SeTe2 [#1] by HSE06+D3 => theoretical direct band gap 1.234 eV
GaAl2N3 [P63mc], -0.5% biaxial strain in the (0001) plane by HSE06 => theoretical direct band gap 4.607 eV; vs experimental value: GaAl2N3 (alloy, P63mc): band gap 4.87 eV (film, optical transmittance and reflectance)
Sr3Bi2 intermetallic [#164] by r2SCAN+D4 => theoretical direct band gap 0.702 eV
BaSrIn4S4Se4 [C222], at 4 GPa by HSE06 => theoretical direct band gap 3.121 eV